layered hexagonal aluminum nitride, (10-10) surface plane, 14.3 Å thin film by HSE06@PBE => calculated band gap 2.87 eV; vs lab value: bulk AlN (2H, P63mc): band gap = 6.2 eV (300 K)
WCr2P3 (space group P-6m2, No. 187), (11-20) surface plane, 9.3 Å thin film by DFT-PBEsol (remark: doubtful) => calculated band gap 0.00 eV
WZrTe4 (space group Pmn21, No. 31) by r2SCAN+D3(BJ)+SOC => calculated band gap 0.00 eV
anti-K2NiF4-type Ca4Bi2O, (100) surface plane, 9.4 Å thin film by DFT-r2SCAN => calculated band gap 0.43 eV
BaPb2As2O8 (space group P1) by DFT-PBE => calculated band gap 3.17 eV
Sr2PdO3 (space group Immm, No. 71), (001) surface plane, 12.7 Å thin film by HSE06@PBE => calculated band gap 2.03 eV
silicon-I, (111) surface plane, 12.6 Å thick hydrogen-passivated film by DFT-PBE => calculated band gap 0.98 eV; vs lab value: bulk Si (diamond cubic, Fd-3m): band gap = 1.12 eV (300 K, absorptance spectroscopy with Tauc analysis)
2H-SnS2 (space group P-3m1) by HSE06@PBE => calculated band gap 2.05 eV; vs lab value: band gap = 2.1 eV (berndtite)
thortveitite-type yttrium disilicate, (110) surface plane, 16.3 Å thin film by DFT-PBEsol => calculated band gap 4.21 eV
ordered GeTe0.5Se0.5 (space group Pmc21, No. 26), 2D sheet, 2-layer-thick film by PBE0@PBE (remark: doubtful: the cells may differ in a second way, such as a distortion that only some of them made, so their differences needn't come from the stated change) => calculated band gap 1.44 eV
indium(I) iodide (space group Cmcm, No. 63), (010) surface plane, 18.7 Å thin film by PBE0@PBE => calculated band gap 2.24 eV
TiNbSi4 (space group F222), (110) surface, 6.3 Å film by rev-vdW-DF2 => calculated band gap 0.00 eV
ordered Cd0.5Zn0.5S (space group P63mc, No. 186), (10-10) surface plane, 10.4 Å thin film by DFT-HSE06 => calculated band gap 2.21 eV
InP, (110) film, about 13 Å thick, with As for the outermost P by DFT-PBE => calculated band gap 0.89 eV
moganite (silica), (001) surface plane, 13.7 Å thin film by DFT-r2SCAN => calculated band gap 2.65 eV; vs lab value: bulk SiO2 (quartz, P3121): band gap = 9.0 eV (approximate)
NbMoWReS8 (space group Pmm2) by rev-vdW-DF2 => calculated band gap 0.00 eV
Bi3SbTe3Se3, 2D sheet by DFT-PBE => calculated band gap 0.50 eV
boron nitride (space group Fmm2, No. 42), 2D sheet, 2-layer-thick film by rev-vdW-DF2 => calculated band gap 4.12 eV; vs lab value: BN (hexagonal, P63/mmc): band gap = 5.9 eV (monolayer, 298 K, approximate value)
Sb6SSe4Te4 (space group Cm) by r2SCAN+D3(BJ) => calculated band gap 0.38 eV
indium monoselenide (space group R3m, No. 160), 2D sheet, 3-layer-thick film by HSE06@PBE => calculated band gap 1.37 eV; vs lab value: InSe (R3m): band gap = 1.39 eV (nanostructure, 7 layers, 300 K, Photoluminescence)
chalcopyrite zinc tin arsenide, (110) surface plane, 8.3 Å thin film by DFT-HSE06 => calculated band gap 1.08 eV; vs lab value: bulk ZnSnAs2 (I-42d): band gap = 0.7 eV (polycrystal, thermal gap from Arrhenius slope of high-temperature conductivity)
L12 TaCo3 (space group Pm-3m), (111) surface, 10.4 Å film by RPBE => calculated band gap 0.00 eV
InGa2PAs2 (space group I-4m2, No. 119), (100) surface plane, 8.1 Å thin film by HSE06@PBE => calculated band gap 1.53 eV
SnCu, (10-10) slab, roughly 7 angstroms thick by MS2 => calculated band gap 0.00 eV